At the HSEsol level, wurtzite AlN (P63mc) (at 6 GPa) shows a calculated band gap of 5.60 eV. In experiments on AlN (2H, P63mc) at ambient pressure, the band gap is 6.2 eV (300 K). At the PET-OMAD-S (machine-learned potential) level, TiMoAlC (P-6m2) shows an elastic constant C44 of 126.7 GPa, a Poisson's ratio (Hill average) of 0.221, a longitudinal speed of sound in a polycrystal of 7.237 km/s, a transverse speed of sound in a polycrystal of 4.330 km/s and an elastic Debye temperature of 604.1 K. According to PBE, V5Hg3B (P63/mcm) has a largest spin moment on one atom of 1.290 μB. At the EAM (force field) level, CoFePt2Ni4 (Pmmm) shows a volume of 11.6 Å³/atom. According to PBEsol, InGaO3 (R-3) (under uniaxial strain of -1.6% in the [1-100] direction) has an energy relative to the unstrained cell of 1.905 meV/atom and a uniaxial stress, positive in tension of -3.388 GPa. According to PBEsol, CaCuP (P63/mmc) has a density of 4.183 g/cm³, a mean distance to the nearest neighbour of 2.535 Å, a lattice constant a of 3.978 Å, a lattice constant c of 7.796 Å and a mean distance from the Ca site to its 12 nearest neighbours of 3.012 Å. Experimentally, it has a = 4.06, c = 7.811 Å (powder XRD). According to rev-vdW-DF2, PI3 (P63) has a formation energy of -0.37 eV/atom. As measured, it has a formation enthalpy of -10.9 kcal/mol (298 K, relative to white phosphorus). At the PBEsol level, GeSi7 (R3m) ((0001) in-plane biaxial strain of +0.8%) shows a lattice constant a of 3.892 Å, a lattice constant c of 37.66 Å, a density of 2.716 g/cm³, a mean distance to the nearest neighbour of 2.359 Å, a shortest distance from Si to its first shell of neighbours of 2.347 Å and a longest distance from Si to its first shell of neighbours of 2.402 Å.